Compound  Symmetry  Case  Method  Remark  Calculated E_gap [eV]  measured
AgCo(SeO4)2  #12  -  r2SCAN+U  -  0.36  -
calcium metaborate  #4  start: r²SCAN  GW (G₀W₀@r2SCAN)  -  9.84  -
magnesium selenide  #217  -  DD-RSH-CAM with spin-orbit coupling  -  4.99  MgSe (zinc blende, F-43m): band gap 4.05 eV (300 K)
Y3WN5  #12  -  r2SCAN  -  0.80  -
ScHf3N5  #63  no spin  r2SCAN  -  0.69  -
Y3PdH5  Pmmm  -  r2SCAN  -  0.00  -
ZrO(NO2)2  #11  -  r2SCAN+rVV10  -  1.79  -
Ti2NbO5  C2/m  -  r2SCAN+U  -  0.35  -
CuCdNb4Br4F24  P-1  -  HSE06  -  2.80  -
BiCuVO6  #2  -  r2SCAN+rVV10  -  0.21  -
alpha-arsenic triselenide  -  -  r2SCAN+D4  -  1.58  band gap 1.99 eV (an indirect gap, at 10 K, by electroabsorption, on a single crystal)
Y5Ni2  #15  -  r2SCAN  -  0.00  -
Cu2ScGaS4  I-4  -  HSE06  -  2.51  -
Al5Ta2V3O14N2  #1  -  HSE06  -  2.64  -
Sr4Ca4Ti3Ge5O24  #1  -  HSE06  -  4.40  -
Zn4SnO5  Pca21  -  r2SCAN+rVV10  -  1.41  -
YInHfTe5  #2  -  r2SCAN+rVV10  -  0.00  -
NaFe3Pd2O9  R-3c  -  r2SCAN+U  -  0.96  -
KNdTc2O6  R32  -  HSE06  4f levels left out  2.70  -
CaSn2  #194  -  HSE06  -  0.00  -
CaMnAs  #129  -  r2SCAN  -  0.00  -
BiTa3O9  P21/m  -  HSE06  -  4.27  -
Sc2Te  #194  -  r2SCAN+rVV10  -  0.00  -
Mg2Be2ON2  #166  -  HSE06  -  5.43  -
BiSb2S5  #2  -  r2SCAN+rVV10  -  0.00  -
Cu3AsO4  I-42m  -  HSE06  -  0.43  -
CoMo6Te6  #12  -  r2SCAN+rVV10  -  0.00  -
Ge2As2Te5  #164  -  vdW-DF3-opt2  -  0.21  -
Rb2CuFeCl6  Fm-3m  -  HSE06+D3  -  1.76  -
BaCaPd2O5  Cmc21  -  r2SCAN  -  0.72  -
KFe5Ti5F36  P2/m  -  r2SCAN+U  -  3.60  -
Y2W2Fe3Co12  #166  -  r2SCAN  -  0.00  -